DFT results

| compound | symmetry | experimental value | theory | ΔEf [eV per atom] |
|---|---|---|---|---|
| triclinic CaZrTa2O2N4 | P1, no. 1 | - | r2SCAN | -2.05 |
| Y2Cu2O5 | Pmmn | Y2Cu2O5 (Pna21): formation enthalpy = -2210 kJ/mol (powder, 298.15 K) | r2SCAN+U | -2.51 |
| rhombohedral InGeSe | R-3m, no. 166 | - | HSE06+D3 | -0.39 |
| Sc7Se3S5 | R3m | - | revTPSS | -1.97 |
| tetragonal Sc-Hf compound ScHf | P4/nmm, no. 129 | - | r2SCAN+D4 | 0.08 |
| rhombohedral Ag2NbSbO6 | R-3, no. 148 | - | r2SCAN | -1.59 |
| tetragonal MgIn2GeP4 | I-4, no. 82 | - | HSE06 | -0.34 |
| monoclinic As2TeO8 | C2/m, no. 12 | - | vdW-DF3-opt2 | -0.91 |
| orthorhombic calcium aluminum titanium nitride (CaAlTiN3) | Cmcm, no. 63 | - | HSE06 | -1.18 |
| Mg2Mn(CN2)3 | C2/m | - | r2SCAN | -0.60 |
| triclinic Al7O3(PO4)5 | P1, no. 1 | - | r2SCAN | -2.88 |
| Zr3TaC4 | Pm-3m | - | r2SCAN | -0.93 |
| Zr2BeGeTe | P-6m2 | - | r2SCAN+rVV10 | -0.90 |
| rhombohedral lithium boride (Li3B2) | R-3m, no. 166 | - | r2SCAN+rVV10 | -0.13 |
| cubic scandium titanium nitride (ScTiN2) | Fd-3m, no. 227 | - | r2SCAN | -2.07 |
| cubic hafnium monosulfide | Fm-3m, no. 225 | - | r2SCAN | -1.26 |